Simulation summary

MoLa3N5 (space group I4/mcm) by r2SCAN -> volume 15.7 Å³ per atom
AlSiTe (space group R-3m) by r2SCAN+rVV10 -> volume 27.1 Å³ per atom
Fe2LaP2 (space group I4/mmm) by r2SCAN -> volume 16.9 Å³ per atom
KBiS2 (space group R-3m) by r2SCAN+rVV10 -> volume 26.8 Å³ per atom [observed: volume = 27.18 Å³/atom (293 K, diffraction)]
Mn2NdBaO5 (space group P4/mmm) by r2SCAN+U -> volume 13.6 Å³ per atom
SrO (space group Pm-3m) by r2SCAN -> volume 14.9 Å³ per atom [observed: SrO (Fm-3m): volume = 17.01 Å³/atom (diffraction)]
NdScO3 (space group Pnma) by r2SCAN -> volume 13.0 Å³ per atom [observed: volume = 12.91 Å³/atom (diffraction)]
Ba3B2N4 (space group P2_12_12_1) by r2SCAN -> volume 19.4 Å³ per atom [observed: volume = 19.25 Å³/atom (diffraction)]
Cr5RbS8 (space group C2/m) by r2SCAN -> volume 19.0 Å³ per atom [observed: volume = 18.40 Å³/atom (diffraction)]
Th3P4-type La3Te4 by r2SCAN+rVV10 -> volume 32.2 Å³ per atom [observed: volume = 31.88 Å³/atom (diffraction)]
Au2YbSi2 (space group I4/mmm) by r2SCAN -> volume 18.5 Å³ per atom
xenotime-type EuAsO4 by r2SCAN -> volume 13.8 Å³ per atom [observed: volume = 13.62 Å³/atom (295 K, diffraction)]
orthorhombic perovskite MgNaF3 by r2SCAN -> volume 11.1 Å³ per atom [observed: volume = 11.27 Å³/atom (275 K, diffraction)]
TiMg4N4 (space group P-1) by r2SCAN -> volume 11.9 Å³ per atom
InCuSeS (space group I2_12_12_1) by r2SCAN -> volume 22.8 Å³ per atom
Bi2Te2S (space group R3m) by r2SCAN+rVV10 -> volume 31.7 Å³ per atom [observed: Bi2Te2S (R-3m): volume = 32.29 Å³/atom (diffraction)]
Cu3MnSe4 (space group P-43m) by r2SCAN -> volume 21.8 Å³ per atom
MgBaO2 (space group P3_121) by r2SCAN -> volume 17.0 Å³ per atom
Cr5GaSe8 (space group F-43m) by r2SCAN -> volume 21.3 Å³ per atom
SnBaTeO6 (space group P312) by r2SCAN -> volume 15.9 Å³ per atom
IrSn3S8 (space group C2/m) by r2SCAN+rVV10 -> volume 21.1 Å³ per atom
NbAlO4 (space group P2/c) by r2SCAN -> volume 10.0 Å³ per atom
CaTiTeO6 (space group P312) by r2SCAN -> volume 12.8 Å³ per atom
CdV2P4O14 (space group P-1) by r2SCAN+U -> volume 11.9 Å³ per atom [observed: volume = 11.79 Å³/atom (diffraction)]